Calculated properties

HSE06 run on Ba2MgH6 in P-3m1 finished: computed band-gap energy = 3.89 eV
PBE0 run on In2SiO5 in Pnnm finished: computed band-gap energy = 4.61 eV
r2SCAN run on monoclinic titanium oxide (Ti4O) in P2/c finished: computed band-gap energy = 0.00 eV
DD-r2SCANH with spin-orbit coupling run on orthorhombic Ca2O7Sb2 in Imma finished: computed band-gap energy = 5.17 eV [measured: band gap 3.9 eV (weberite)]
r2SCAN+rVV10 run on 1T-Te2Ti finished: computed band-gap energy = 0.00 eV [measured: band gap 0 eV (metallic, no gap)]
r2SCAN+rVV10 run on monoclinic rhodium indium germanide (Rh2InGe) in P21/c finished: computed band-gap energy = 0.00 eV
HSE06 run on Li2SrGeS4 in I-42m finished: computed band-gap energy = 3.24 eV [measured: optical gap 3.75 eV (at an unstated temperature, from the absorption edge)]
r2SCAN run on rhombohedral niobium tungsten carbide (NbW2C2) in R-3m finished: computed band-gap energy = 0.00 eV
r2SCAN run on CaAgSi2 in Cmcm finished: computed band-gap energy = 0.00 eV
HSE06 run on rhombohedral O4SiZn2 in R-3 finished: computed band-gap energy = 4.78 eV [measured: band gap 5.4 eV (willemite)]
HSE06 run on tetragonal Cd5S4Te in I-4 finished: computed band-gap energy = 1.87 eV [measured: CdS0.8Te0.2 (alloy): optical gap 2.0 eV (film, direct allowed transition, Tauc plot)]
HSE06 run on powellite (CaMoO4) finished: computed band-gap energy = 5.07 eV [measured: band gap 3.87 eV (powder, optical band gap)]
HSE06 run on tetragonal magnesium cadmium zinc sulfide (MgCdZn2S4) in I-42m finished: computed band-gap energy = 3.26 eV
HSE06 run on cubic platinum indium oxide (Pt2In2O7) in Fd-3m finished: computed band-gap energy = 3.82 eV
HSE06 run on wadeite-type O9Rb2Si3Ti finished: computed band-gap energy = 5.12 eV
r2SCAN+D4 run on orthorhombic Sb2Se5Te in Cmcm finished: computed band-gap energy = 0.00 eV